Simulation summary

Within PBEsol, LuIn$_2$Ge (P4/mmm) is found to have a N(E) within ~0.2 eV of E$_F$ of 0.378 states/eV per atom, an average Fermi velocity of 7.586 10⁵ m/s, a G$_{VRH}$ of 30.39 GPa, an E$_{VRH}$ of 79.99 GPa, a C$_{11}$ of 110.3 GPa and a C$_{12}$ of 54.80 GPa.

Within r2SCAN, ZrTi$_3$N$_4$ (Cmmm) (+0.8% (001) biaxial strain) is found to have a N(E) within ~0.2 eV of E$_F$ of 0.419 states/eV per atom, a strain energy per atom of 2.273 meV atom⁻¹ and a direction-averaged in-plane stress σ$_{ip}$ (positive for tension) of 4.534 GPa.

Measurements on VN (Fm-3m) find a shear modulus of 142 GPa (NaCl type) and a Young's modulus of 380 GPa (cubic, 298 K). Measurements on VN (Fm-3m) find a C11 of 533 GPa (film, line-focus acoustic microscopy) and a C44 of 133 GPa (film, line-focus acoustic microscopy). Measurements on VN (cubic, Fm-3m) find a C12 of 142 GPa (epitaxial single-crystal film on MgO(001), 2.6 um thick, SAW velocity directional variation). Within PBEsol, vanadium mononitride (VN) (Fm$\bar{3}$m) is found to have a N(E) within ~0.2 eV of E$_F$ of 0.795 states/eV per atom, a G$_{VRH}$ of 178.8 GPa, an E$_{VRH}$ of 457.6 GPa, a C$_{11}$ of 699.5 GPa, a C$_{12}$ of 169.1 GPa and a C$_{44}$ of 136.7 GPa.

A sheet of NbSe2 was studied in PBEsol, where its N(E) within ~0.2 eV of E$_F$ equals 0.697 states/eV per atom.

Within SCAN, Pb$_3$PSb (P3m1) (2 GPa) is found to have a N(E) within ~0.2 eV of E$_F$ of 0.259 states/eV per atom.

In experiments on unstrained CrAu4 (Au4X structure, I4/m), the ordered moment is 3.2 μB (for Cr, literature magnetic measurement). Within PBE, CrAu4 (I4/m) (-1% uniaxial strain along [100]) is found to have a N(E) within ~0.2 eV of E$_F$ of 0.493 states/eV per atom, a spin polarization around the Fermi energy of 27.92 %, a maximum spin magnetic moment on a single atom of 3.561 μ_B, a strain energy per atom of 0.388 meV atom⁻¹ and a longitudinal stress in uniaxial tension (+) or compression (−) of -0.667 GPa.

Within optB88-vdW, Zr$_2$S$_3$Te (P3m1) (cell parameters taken from Sn$_2$S$_3$Te) (remark: doubtful) is found to have a N(E) within ~0.2 eV of E$_F$ of 0.128 states/eV per atom.

Within PBEsol, AlWCO (P3m1) is found to have a N(E) within ~0.2 eV of E$_F$ of 0.429 states/eV per atom, an average Fermi velocity of 3.299 10⁵ m/s, a free-carrier plasma energy averaged over all directions of 3.537 eV, a free-carrier plasma energy in the ab plane of 3.821 eV, an intraband plasma frequency ω$_p$ (E ∥ c) of 2.885 eV and an orientationally averaged ρλ figure of merit of 14.55 10⁻¹⁶ Ω m².

GeZr3C3Sn (P3m1) (at 6 GPa) was studied in PBEsol, where its N(E) within ~0.2 eV of E$_F$ equals 0.145 states/eV per atom.

Ta$_2$Co (I4/mcm) was studied in PBEsol, where its N(E) within ~0.2 eV of E$_F$ equals 0.877 states/eV per atom.

ZrMo3N4 (P2/m) was studied in PBE, where its N(E) within ~0.2 eV of E$_F$ equals 0.457 states/eV per atom.

Within LAK, PdSnSb2 (R3m) (+2.25% shear strain between [11-20] and [1-100]) is found to have a N(E) within ~0.2 eV of E$_F$ of 0.367 states/eV per atom and an average Fermi velocity of 7.482 10⁵ m/s.

WTiO$_4$ (Cmmm) (+3% [001] uniaxial strain, lateral dimensions fixed) was studied in LAK, where its N(E) within ~0.2 eV of E$_F$ equals 0.656 states/eV per atom.

monoclinic barium bismuth oxide (C2/m) was studied in PBEsol (remark: doubtful), where its N(E) within ~0.2 eV of E$_F$ equals 0.044 states/eV per atom.

Within PBEsol, Pd2Ge (P63/mmc) (at 2.5 GPa) is found to have a N(E) within ~0.2 eV of E$_F$ of 0.499 states/eV per atom.

Within PBE, L10 NiZn (P4/mmm) (+1% uniaxial strain along [110], other dimensions held) is found to have a N(E) within ~0.2 eV of E$_F$ of 0.316 states/eV per atom, a strain energy per atom of 0.661 meV atom⁻¹ and a longitudinal stress in uniaxial tension (+) or compression (−) of 2.092 GPa.

ZrNbN2 (P4/mmm) (+3.6% biaxial strain in the (001) plane) was studied in r2SCAN, where its N(E) within ~0.2 eV of E$_F$ equals 0.478 states/eV per atom, its strain energy per atom equals 51.96 meV atom⁻¹ and its direction-averaged in-plane stress σ$_{ip}$ (positive for tension) equals 19.15 GPa.

BSb3As4 (Amm2) (on the lattice of BAl3As4) was studied in PBEsol, where its N(E) within ~0.2 eV of E$_F$ equals 0.387 states/eV per atom.

AuGaAl (F$\bar{4}$3m) (+4.5% (001) biaxial strain) was studied in PBEsol, where its N(E) within ~0.2 eV of E$_F$ equals 0.322 states/eV per atom, its average Fermi velocity equals 10.18 10⁵ m/s, its strain energy per atom equals 22.00 meV atom⁻¹ and its direction-averaged in-plane stress σ$_{ip}$ (positive for tension) equals 4.184 GPa.

BaNi$_2$Ge$_2$ (I4/mmm) was studied in PBEsol, where its N(E) within ~0.2 eV of E$_F$ equals 0.631 states/eV per atom.

Within rev-vdW-DF2, GaB3N2As2 (R3m) (on the lattice of GaB3N2P2) is found to have a N(E) within ~0.2 eV of E$_F$ of 0.044 states/eV per atom.

Within PBE, ZnSiPSb (Pmm2) (remark: doubtful) is found to have a N(E) within ~0.2 eV of E$_F$ of 0.157 states/eV per atom.

Within PBEsol, δ′-niobium mononitride (P6$_3$/mmc) is found to have a N(E) within ~0.2 eV of E$_F$ of 0.208 states/eV per atom and an average Fermi velocity of 4.519 10⁵ m/s.

TaWMoSi$_6$ (Cm) ([100], [010] shear strain component = +1.5%) was studied in PBE, where its N(E) within ~0.2 eV of E$_F$ equals 0.252 states/eV per atom.

When unstrained FeTe (P4/nmm) is measured, the ordered moment is 2 μB (for Fe, approximate value, slight excess Fe, neutron diffraction). hexagonal FeTe (P63/mmc) (+1% uniaxial strain along [0001]) was studied in PBE, where its N(E) within ~0.2 eV of E$_F$ equals 0.839 states/eV per atom, its average Fermi velocity equals 3.458 10⁵ m/s, its spin polarization around the Fermi energy equals -9.38 % and its maximum spin magnetic moment on a single atom equals 1.552 μ_B.

TiBiFe2O6 (R3) was studied in WC, where its N(E) within ~0.2 eV of E$_F$ equals 0.765 states/eV per atom, its spin polarization around the Fermi energy equals 19.58 % and its maximum spin magnetic moment on a single atom equals 3.336 μ_B.

Within AM05, HfSi$_4$CGe$_4$ (R3m) (2.5 GPa) is found to have a N(E) within ~0.2 eV of E$_F$ of 0.441 states/eV per atom.

vanadium(IV) sulfide (VS$_2$) (R$\bar{3}$m) was studied in rev-vdW-DF2, where its N(E) within ~0.2 eV of E$_F$ equals 0.730 states/eV per atom, its average Fermi velocity equals 3.081 10⁵ m/s, its free-carrier plasma energy averaged over all directions equals 3.630 eV, its free-carrier plasma energy in the ab plane equals 4.253 eV, its intraband plasma frequency ω$_p$ (E ∥ c) equals 1.828 eV and its orientationally averaged ρλ figure of merit equals 13.00 10⁻¹⁶ Ω m².

silver aluminium telluride (AgAlTe$_2$) (Amm2) (2 GPa) was studied in r2SCAN+D3(BJ)-ATM, where its N(E) within ~0.2 eV of E$_F$ equals 0.210 states/eV per atom and its average Fermi velocity equals 9.802 10⁵ m/s.

ZrMoN2 (P-6m2) (+2% biaxial strain in the (10-10) plane) was studied in LDA, where its N(E) within ~0.2 eV of E$_F$ equals 0.363 states/eV per atom.

IrCoGeSi (P2$_1$) (+1.5% [100] uniaxial strain, lateral dimensions fixed) was studied in PBE (remark: doubtful), where its N(E) within ~0.2 eV of E$_F$ equals 0.274 states/eV per atom.

Experimentally, CoTi (Pm-3m) has a shear modulus of 54 GPa, a Young's modulus of 143 GPa, a C11 of 203 GPa (rectangular parallelepiped resonance) and a C12 of 129 GPa (rectangular parallelepiped resonance). B2 CoTi was studied in PBE (remark: doubtful), where its N(E) within ~0.2 eV of E$_F$ equals 0.956 states/eV per atom, its spin polarization around the Fermi energy equals 35.73 %, its G$_{VRH}$ equals 66.58 GPa, its E$_{VRH}$ equals 176.0 GPa, its C$_{11}$ equals 252.4 GPa and its C$_{12}$ equals 120.5 GPa.